Calculated properties

Within PBE+D3(BJ), AuAgTe4 (space group No. 13) (-3% isotropic strain within the (100) plane) is found to have an atomic volume of 26 A^3/atom. Experiment gives unstrained AuAgTe4 (P2/c) a volume of 27.81 Å³/atom (diffraction).
Within GGA-PBE, a two-dimensional (2D) nanosheet of Re2Se3S (biaxial strain ε∥ = +1.5%) is found to have a calculated Eg (direct) of 1.359 eV.